Calculations on a Sn dopant on a Sb site in tetragonal Sb1 Sr2 (I4/mmm) (on 1 of 10 sublattice sites) with DFT (r2SCAN) yield a total spin moment ms of the cell of 1 μ_B and a maximum site-projected spin moment of 0.072 μ_B.
Calculations on triclinic In4 Pd5 Pt4 (P-1) with rev-vdW-DF2 yield an electronic density of states near the Fermi level (within about 0.4 eV) of 0.439 states/eV per atom.
With WC, we obtain for the (100) surface of Ti2Mo3 (C2/m) (12.7 Å film) an electronic density of states near the Fermi level (within about 0.2 eV) of 1.160 states/eV per atom.
Calculations on a neutral Al-on-Au antisite defect (next to 2 Al and 10 Au) in hexagonal Al1 Au5 (P-62m) (36-site supercell, μ_Au at the Au-rich limit) with BEEF-vdW (remark: doubtful: it includes the strain energy of another functional's geometry) yield a defect formation energy of -0.6 eV.
Calculations on a Zn dopant on a Ga site in full-Heusler CrCo2Ga (on 1 of 8 sublattice sites) with DFT (PBEsol) yield an electronic density of states near the Fermi level (within about 0.4 eV) of 0.999 states/eV per atom, a degree of spin polarisation around EF of 81.10 %, a total spin moment ms of the cell of 23.14 μ_B and a maximum site-projected spin moment of 1.434 μ_B.
In experiments on PrCd2 (P-3m1), the volume is 25.29 Å³/atom (diffraction). Calculations on PrCd2 (P6/mmm) with DFT (r2SCAN) (remark: doubtful: it relaxed to a cell whose proportions differ from the given one's by over 8%) yield an atomic volume of 26 Å³ per atom.
With DFT (PBEsol), we obtain for a (010)-oriented surface of orthorhombic Ba3 La1 O4 (Pmn21) (7.6-Å-thick slab) a γ_surf of 0.3 J m⁻².
Calculations on a (010)-oriented surface of monoclinic Co2 O7 P2 (P21/c) (14.5-Å-thick slab) with HISS (remark: not the ground state) yield a total magnetic moment per atom of 0.5 Bohr magnetons per atom.
Calculations on a neutral N vacancy defect in tetragonal Fe2 Mn1 N1 Zn1 (P4/mmm) (30-site supercell) with DFT (PBEsol) yield an electronic density of states near the Fermi level (within about 0.4 eV) of 0.908 states/eV per atom, a degree of spin polarisation around EF of -20.95 %, a total spin moment ms of the cell of 28.35 μ_B and a maximum site-projected spin moment of 1.817 μ_B.
With DFT (LDA), we obtain for monoclinic Mg3 P2 S9 Te10 Zn18 (Cm) (dopants on mutually distant sites) (remark: doubtful: it includes the strain energy of another functional's geometry) a pairwise interaction energy ΔE_int (positive = repulsive) of 0.005 eV.
With hybrid DFT (HSE06), we obtain for a (100) thin film of As1 Nb1 Ni1 (~9 Å thick, outermost As replaced by Sb) an electronic density of states near the Fermi level (within about 0.2 eV) of 0.394 states/eV per atom.
With DFT (PBEsol), we obtain for orthorhombic Bi1 P1 Te1 (Pnma) an electronic density of states near the Fermi level (within about 0.4 eV) of 0.246 states/eV per atom.